Calculated properties

NbWS4 [P-6m2] (+1.5% biaxial strain in the (0001) plane) was studied in GFN1-xTB (tight binding), where its DOS near EF (about ±0.2 eV) equals 0.772 states/eV per atom, its E_strained − E_unstrained equals 4.652 meV/atom and its mean in-plane normal stress in the tension-positive convention equals 2.697 GPa.

ZnBi2GeO6 [R3] was studied in DFT (r2SCAN), where its directionally averaged hole effective mass (harmonic mean) equals 1.758 m₀.

gallium indium phosphide (Ga5InP6) [P3m1] was studied in PET-MAD-S 1.6 (machine-learned potential), where its average volume per atom equals 21.1 Å³ per atom.

indium aluminum phosphide (InAlP2) [P3m1] (-0.5% (0001) biaxial strain) was studied in DFT (PBE), where its E_strained − E_unstrained equals 0.576 meV/atom and its mean in-plane normal stress in the tension-positive convention equals -0.781 GPa.

As measured, unstrained SrI2 (Pbca) has a volume of 41.45 Å³/atom (diffraction). strontium iodide (SrI2) [Fm-3m] (+1.5% (001) biaxial strain) was studied in DFT (PBE), where its average volume per atom equals 44.5 Å³ per atom.

Within PET-OMat-S (machine-learned potential), Hf6ZrC4N3 [R3m] is found to have an average volume per atom of 12.2 Å³ per atom.

Within GLLB-SC, W2S3Se [P3m1] (+3% uniaxial strain along [11-20]) is found to have a calculated band gap of 1.07 eV.

When GaSb (F-43m) is measured, the band gap is 0.72 eV (sphalerite). Within B3PW91, zinc-blende GaSb [F-43m] is found to have a calculated direct gap Eg,dir of 0.623 eV.

yttrium scandium gallium nitride (YScGaN3) [Imm2] was studied in DFT (PBEsol), where its ΔEf equals -1.27 eV atom⁻¹.

barium gallium tantalum oxide (Ba4GaTaO8) [C2/m] (+3.6% [100] uniaxial strain) was studied in DFT (PBE) (remark: doubtful), where its directionally averaged hole effective mass (harmonic mean) equals 3.640 m₀.

ZrSi5N8 [Pm] was studied in PBE0@PBE, where its calculated direct gap Eg,dir equals 4.796 eV.

strontium gold indium nitride (Sr4AuInN2) [Amm2] (+3.6% [100] uniaxial strain) was studied in SevenNet-l3i5 (machine-learned potential), where its E_strained − E_unstrained equals 5.318 meV/atom and its uniaxial stress (tension positive) equals 1.826 GPa.